Simulation summary

Within DFT-PBEsol, CaAl2La in Fm-3m (remark: without LO-TO splitting) is found to have a highest optical phonon frequency at Γ of 225 1/cm.
BaAg2SnS4 in I222 was studied in DFT-PBEsol, where its V/N equals 24.2 Å3/atom. In experiments on it, the volume is 24.78 Å³/atom (diffraction).
Within hybrid DFT (HSE06), PtPdSi4 in P4/mmm (at 10 gigapascals) (remark: without LO-TO splitting) is found to have a highest optical phonon frequency at Γ of 456 1/cm.
Within SevenNet-l3i5 (machine-learned potential), RuIr5 in Cmmm ((001)-plane biaxial strain: +3%) is found to have a V/N of 14.7 Å3/atom.
Y4CNS2 in P2/m was studied in PET-OMat-S (machine-learned potential), where its polycrystalline shear modulus in the Voigt-Reuss-Hill approximation equals 75.99 GPa, its Hill Young's modulus EH equals 184.8 GPa, its νH equals 0.216, its longitudinal sound velocity vl (polycrystalline) equals 6.445 km/s, its polycrystalline transverse sound velocity equals 3.879 km/s and its Debye temperature ΘD from the average sound velocity equals 484.5 K.
SiTe2 in Ibam ((001)-plane biaxial strain: +0.75%) was studied in vdW-DF3-opt1, where its E_strain equals 0.339 meV per atom and its half-trace of the in-plane stress tensor (compression negative) equals 0.205 GPa.
SnPbSi in P-3m1 was studied in hybrid DFT (HSE06), where its formation energy per atom equals 0.38 eV atom⁻¹.
InGaPSb in P3m1 (+2.25% shear strain between [0001] and [1-100]) was studied in hybrid DFT (HSE06), where its mean nearest-neighbour distance equals 2.491 Å, its smallest first-neighbour distance of indium equals 2.583 Å and its longest In–X distance (X = first-shell neighbor) equals 2.832 Å.
Within DFT-PBEsol, K2SrMg2S4 in C2/m is found to have a V/N of 26.3 Å3/atom.
Within r2SCAN+SOC, VW in Fd-3m is found to have a N(E) within ~0.2 eV of EF of 0.924 states/eV per atom and a mean magnitude of the group velocity on the Fermi surface of 4.900 10⁵ m/s.
Within mTASK, SnTaNbS4O2 in Cm is found to have a N(E) within ~0.4 eV of EF of 0.222 states/eV per atom.
TaNO in C2/m ((001) biaxial strain, ε∥ = -2.4%, ε⊥ = 0) was studied in AM05, where its calculated band gap equals 2.16 eV. Measurements on unstrained TaNO (C2/m) find a band gap of 2.03 eV (powder, optical).
ZrS2 in Fd-3m was studied in DFT (r2SCAN), where its formation energy per atom equals -1.82 eV atom⁻¹. Measurements on ZrS2 (P-3m1) find a formation enthalpy of -135.3 kcal/mol (298 K).
ZnInNO in Pmc21 was studied in SevenNet-l3i5 (machine-learned potential) (remark: without LO-TO splitting), where its highest optical phonon frequency at Γ equals 562 1/cm.
Within DFT (LDA), Hg2Pb2AsP2Sb in C2 is found to have a V/N of 28.9 Å3/atom.
Within DFT (r2SCAN), Sc6Bi2PS3 in C2/m is found to have a formation energy per atom of -1.57 eV atom⁻¹.
Within hybrid DFT (HSE06), Mo6RuAl in Pm-3 is found to have a formation energy per atom of -0.04 eV atom⁻¹.
Within DFT (LDA), MgSe in R3m is found to have a mean high-frequency relative permittivity of 4.766, a n∞ (orientational average) of 2.183 and an optical birefringence (extraordinary minus ordinary) of 0.018. Experiment gives MgSe (phase not stated) a refractive index of 2.44 (at 589 nm). Experiment gives MgSe (rock-salt, Fm-3m) an electronic permittivity of 5.95.
Within DFT-PBEsol, MgCdGe2As4 in I-4 is found to have a lowest zone-center optical phonon frequency (negative if imaginary) of 49.93 1/cm.
YTeI in P4/nmm was studied in MS2, where its directional harmonic mean hole mass ⟨1/mh*⟩⁻¹ equals 0.401 m₀.
Within DFT (LDA), NiAuIn in Imma (remark: doubtful: it includes the strain energy of another functional's geometry) is found to have a formation energy per atom of -0.01 eV atom⁻¹.
Within DFT (r2SCAN), NbNi3 in Pm-3n is found to have a V/N of 12.3 Å3/atom. In the lab, NbNi3 (Pmmn) shows a volume of 12.44 Å³/atom (diffraction).
Within hybrid DFT (HSE06), InGaAlN3 in P3m1 (+1% uniaxial strain parallel to [0001]) is found to have a calculated band gap of 1.86 eV.
Mg2SnSiN4 in I-42m (at 8 GPa) was studied in DFT-PBEsol, where its V/N equals 11.5 Å3/atom.